First-principles data

orthorhombic cesium beryllium fluoride CsBeF3 (Pnma, #62)
functional: r²SCAN+rVV10
cell volume per atom: 17 Å³/atom
measured: volume = 18.54 Å³/atom (diffraction)